Computed values

* hexagonal Sc₄Pt₅ in P6₃/mcm: r2SCAN calculated band-gap energy 0.00 eV
* orthorhombic Ca₂Mn₇P₄ in Pmn2₁: HSE06 calculated band-gap energy 0.00 eV
* trigonal Zr₃GeCN in P3̄m1: r2SCAN calculated band-gap energy 0.00 eV
* orthorhombic HgCl₂·H₂O in Cmc2₁: r2SCAN+rVV10 calculated band-gap energy 2.25 eV
* B20 RuGe in P2₁3: GW (G₀W₀@HSE06) calculated band-gap energy 0.45 eV; vs measured: band gap 0.15 eV (B20 cubic, ceramic, electrical resistivity)
* K2NaTlO3 in P21/c: HSE06 calculated band-gap energy 2.66 eV
* triclinic Gd₂Mo₄O₁₅ in P1̄: HSE06 calculated band-gap energy 3.81 eV
* orthorhombic NiIr₃Ga₃ in Cmmm: r2SCAN calculated band-gap energy 0.00 eV
* Fr2ThSe3 in C2/m: r2SCAN+rVV10 calculated band-gap energy 2.69 eV
* orthorhombic YSI in Pmmn: HSE06 calculated band-gap energy 3.52 eV
* monoclinic Na₃CdSbSe₄ in P2₁/c: r2SCAN+rVV10 calculated band-gap energy 2.18 eV
* trigonal Nd₂H₂I₃Br in P3m1: HSE06 (remark: 4f levels left out) calculated band-gap energy 3.83 eV
* monoclinic Ca₃UO₆ in P2₁/c: HSE06 calculated band-gap energy 4.07 eV
* triclinic C₂₂H₂₀Ag₂F₆N₄O₆S₂ in P1̄: HSE06 calculated band-gap energy 4.14 eV
* rhombohedral Ba₂ScNbS₆ in R3̄m: HSE06 calculated band-gap energy 0.61 eV
* triclinic YbMoO₄Cl in P1̄: HSE06 calculated band-gap energy 3.53 eV